formula & symmetry & system & measured & method & remark & result \\
\hline
trigonal ordered Sn$_{0.25}$Si$_{0.25}$Ge$_{0.5}$ & P3m1 & biaxial ε$_∥$ = +3%, (0001) plane & - & DFT (r2SCAN) & - & cell parameter a 4.232 Å; lattice constant c 6.764 Å; ρ$_{calc}$ 4.624 g/cm^3; mean nearest-neighbor separation 2.531 Å; minimum first-shell coordination distance d$_{min}$ of Si 2.546 Å; largest Si–ligand distance in the first coordination shell 2.619 Å \\
cubic Ag$_3$KSe$_4$Zr & P$\bar{4}$3m & uniaxial strain ε = -0.8% along [110] & - & HISS & without LO-TO splitting & highest-frequency Γ mode without LO–TO splitting 290 1/cm \\
orthorhombic MgPb$_2$S$_4$Sn & Pmm2 & - & - & PET-MAD-S 1.6 (machine-learned potential) & - & softest optical mode frequency at q = 0 (negative if unstable) -94.84 1/cm \\
tetragonal AsBiMg$_2$Na$_2$ & P4mm & - & - & PET-OMat-S (machine-learned potential) & - & average volume per atom 26.6 A^3/atom \\
NaCuS & P4/nmm & - & - & PBEsol+D3(BJ) & - & average volume per atom 15.5 A^3/atom \\
BaSrCa2Cu & P4/mmm & - & - & hybrid DFT (HSE06) & - & calculated bandgap energy 0.00 eV \\
LiIrSe2 & R-3m & - & - & hybrid DFT (HSE06) & - & calculated E$_g$^dir 1.913 eV; hole effective mass (harmonic mean over directions) 1.166 m₀; Hill shear modulus 27.05 GPa; E$_{Hill}$ 70.92 GPa; elastic stiffness coefficient c$_{11}$ 161.1 GPa; elastic stiffness coefficient c$_{12}$ 60.29 GPa \\
TiFeO3 & R3c & - & a = 5.124, c = 13.733 Å (LiNbO3-type, natural grains in shocked meteorite, electron diffraction), density = 4.9 g/cm³ (wangdaodeite (LiNbO3 type)) & DFT-PBEsol & - & cell parameter a 5.013 Å; lattice constant c 13.73 Å; ρ$_{calc}$ 5.057 g/cm^3; mean nearest-neighbor separation 1.926 Å \\
tetragonal Hf$_2$MoNi$_2$VZr$_2$ & I4mm & - & - & DFT (r2SCAN) & - & ΔE$_f$ -0.21 eV atom⁻¹ \\
trigonal ordered AlAs$_{0.25}$P$_{0.75}$ & P3m1 & - & - & DFT (LDA) & - & average volume per atom 20.6 A^3/atom \\
hexagonal ordered W$_{0.25}$Mo$_{0.75}$S$_2$ & P$\bar{6}$m2 & +3.38% [1$\bar{1}$00]/[0001] shear strain & - & HISS & - & calculated E$_g$^dir 1.929 eV \\
La3Hf2ScGa6 & Cmmm & - & - & DFT (r2SCAN) & - & average volume per atom 22.2 A^3/atom \\
trigonal ClCs$_3$F$_2$ & P$\bar{3}$m1 & - & - & DFT-PBEsol & - & static dielectric constant κ 8.5 \\
tetragonal Co$_2$Ge$_2$La & I4/mmm & - & - & hybrid DFT (HSE06) & - & calculated bandgap energy 0.00 eV \\
Sc2GeTe & P63/mmc & - & - & r2SCAN+SOC & - & average volume per atom 23.4 A^3/atom \\
tetragonal Cu$_2$GeP$_4$Sn & I$\bar{4}$ & - & - & hybrid DFT (HSE06) & - & average volume per atom 19.9 A^3/atom \\
RbBaAs & P4/nmm & - & - & PET-OMat-S+D3(BJ) (machine-learned potential) & - & incompressibility 18 GPa \\
orthorhombic Au$_2$CuNiSn$_2$ & Immm & - & - & DFT (r2SCAN) & without LO-TO splitting & highest-frequency Γ mode without LO–TO splitting 187 1/cm \\
Ti2In & P63/mmc & - & - & hybrid DFT (HSE06) & - & average volume per atom 18.3 A^3/atom \\
γ-indium monoselenide & - & +2.25% [1$\bar{1}$00]/[11$\bar{2}$0] shear strain & unstrained InSe (gamma (layered), R3m): highest zone-centre phonon = 227 cm⁻¹ (Raman) & rVV10 & without LO-TO splitting & highest-frequency Γ mode without LO–TO splitting 211 1/cm \\
triclinic F$_5$N$_2$P & P1 & at 3 GPa & - & HSE06+D3(BJ) & without LO-TO splitting & highest-frequency Γ mode without LO–TO splitting 2482 1/cm \\
L12 Ag3Mg & Pm-3m & - & - & r2SCAN+D3(BJ) & - & DOS within ~0.2 eV of E$_F$ 0.271 states/eV per atom \\
trigonal PtSe$_3$TeZr & P3m1 & at the lattice parameters of HfZrSe$_3$Te & - & DFT (LDA) & - & DOS within ~0.2 eV of E$_F$ 0.179 states/eV per atom \\
LaYGaIn & F-43m & - & - & DFT-PBEsol & - & DOS within ~0.2 eV of E$_F$ 0.528 states/eV per atom; average Fermi velocity 4.201 10⁵ m/s; Hill shear modulus 29.79 GPa; E$_{Hill}$ 76.96 GPa; elastic stiffness coefficient c$_{11}$ 80.39 GPa; elastic stiffness coefficient c$_{12}$ 52.16 GPa \\